Computed values

crystal  space group  system  experiment  functional  remark  result
PdN2F14  I4/m  +4.5% biaxial strain in the (001) plane, other dimensions held  -  DFT (LDA)  -  energy relative to the unstrained cell 11.61 meV/atom; mean in-plane stress, positive in tension 3.492 GPa
Sc4SbS3  Pmm2  -  -  MACE-MPA-0 (machine-learned potential)  without LO-TO splitting  highest zone-center phonon frequency 271 cm⁻¹
La2Rh4FeSb3  P-4m2  -  -  DFT-PBEsol  -  density of states within about 0.2 eV of the Fermi level 0.655 states/eV per atom; spin polarisation near the Fermi level -15.82 %; shear modulus (Hill average) 44.87 GPa; Young's modulus (Hill average) 121.1 GPa; elastic constant C11 188.7 GPa; elastic constant C12 85.71 GPa
Ba2FePbO6  Fm-3m  -  -  DFT-r2SCAN  not the ground state  density of states within about 0.2 eV of the Fermi level 0.126 states/eV per atom; spin polarisation near the Fermi level 74.05 %; largest spin moment on one atom 3.392 μB
AgCd2GaS4  I-42m  -  AgCd2GaS4 (Pmn21): band gap 2.28 eV (single crystal, 297 K, optical absorption edge)  DFT-HSE06  -  calculated band gap 2.1 eV
Fe8Co4GaGe3  P-43m  -  -  HISS  -  calculated band gap 0.0 eV
RbBi2  Fd-3m  -  -  MACE-MPA-0 (machine-learned potential)  -  shear modulus (Hill average) 9.18 GPa; Young's modulus (Hill average) 24.93 GPa; elastic constant C11 40.67 GPa; elastic constant C12 23.42 GPa; elastic constant C44 9.57 GPa; Poisson's ratio (Hill average) 0.358
CrIr5  Cmmm  spins parallel  -  PBEsol+SOC  -  net magnetic moment 0.1 μB per atom
Y3Ni2Ag3  P-62m  +1% biaxial strain in the (0001) plane  -  DFT-r2SCAN  -  lattice constant a 7.256 Å; lattice constant c 3.593 Å; density 7.173 g/cm³; mean distance to the nearest neighbour 2.838 Å; shortest distance from Ni to its first shell of neighbours 2.827 Å; longest distance from Ni to its first shell of neighbours 2.858 Å
Ti4NiCu3  Pmm2  -  -  PET-OMat-S (machine-learned potential)  without LO-TO splitting  highest zone-center phonon frequency 310 cm⁻¹
ZnCdHg4Se2Te4  C2  -  -  DD-RSH-CAM  -  calculated band gap 1.9 eV
SnPt3Te8  P2/m  -1.5% biaxial strain in the (010) plane  -  TASK  -  density of states within about 0.4 eV of the Fermi level 0.279 states/eV per atom
Mg2LaBiO6  R3  R3 order with 50% unlike pairs  -  DFT-PBEsol  -  energy relative to the R3 order with 100% unlike pairs 66.64 meV/atom
PtFe4Ni3  C2  +3% uniaxial strain along [100]  -  DFT-PBEsol  -  net magnetic moment 1.6 μB per atom
InS  P6_3/mmc  at 8 GPa  InS (orthorhombic, Pnnm) at ambient pressure: electron mass 0.4 m_e  TASK  doubtful  mean electron effective mass 0.45 electron masses
InAs  Fm-3m  on the lattice of InSb  unstrained InAs (zinc blende, F-43m): highest zone-centre phonon 217.3 cm⁻¹ (300 K, Raman)  DFT-PBEsol  without LO-TO splitting  highest zone-center phonon frequency 40 cm⁻¹
CCl2F3I  Cmce  -1.2% uniaxial strain along [001]  -  HLE16  -  calculated band gap 2.3 eV
Y2MnNi4As3  P-4m2  -  -  DFT-HSE06  -  density of states within about 0.2 eV of the Fermi level 0.354 states/eV per atom; spin polarisation near the Fermi level 7.02 %; largest spin moment on one atom 4.037 μB
ScPt5Sb  P4/mmm  -  -  DFT-r2SCAN  -  bulk modulus 193 GPa
MgFe2O3  C2/m  -  -  PBEsol+DMFT  -  largest lasting moment of a d shell in the paramagnet 3.847 μB; largest instantaneous moment of a d shell 3.868 μB
V7Cu  I4/mmm  -  -  PET-OMAD-S (machine-learned potential)  -  bulk modulus 171 GPa
CsZnCoH6  P312  -  -  DFT-r2SCAN  -  hole mass (harmonic mean over directions) 2.213 m_e; shear modulus (Hill average) 17.72 GPa; Young's modulus (Hill average) 46.15 GPa; elastic constant C11 83.20 GPa; elastic constant C12 31.70 GPa
AgAl5  P-3m1  -  -  WC  -  density of states within about 0.2 eV of the Fermi level 0.400 states/eV per atom
TaHf7N4  P3m1  on the lattice of TaNb7N4  -  mBEEF  -  density of states within about 0.4 eV of the Fermi level 0.539 states/eV per atom